With r2SCAN meta-GGA, we obtain for MoTe2O7 in P21/c a cell volume per atom of 15.5 Å3/atom. As measured, it has a volume of 14.51 Å³/atom (diffraction).

Calculations on rock-salt VC in Fm-3m with r2SCAN meta-GGA yield a Wulff-averaged surface energy of 1.34 J m-2, a dominant facet family's share of the equilibrium crystal shape (ECS) area of 100 %, a particle flatness (Wulff model) of 1, a particle elongation (Gibbs–Wulff construction) of 1, an equilibrium crystal shape (ECS) sphericity Ψ of 0.81 and a 5 nm particle formation energy of -0.424 eV/atom. In the lab, it shows a mean surface energy of 1.35 J/m².

Calculations on a (011̄8) slab of Zr₄CN₃ in R3̄m, #166 with the study of adsorption in BEEF-vdW (on RPBE's structures) yield a BEEF-vdW ensemble uncertainty in the H adsorption energy of 0.22 eV, a BEEF-vdW ensemble uncertainty in the N adsorption energy of 0.13 eV and a BEEF-vdW error estimate for the adsorption energy of hydrogen relative to that of nitrogen of 0.26 eV.

With GGA-PBEsol, we obtain for Ti₂VSi₂ in P4/mbm, #127 a modulus of elasticity in shear of 113 GPa and an elastic modulus (E) of 277 GPa.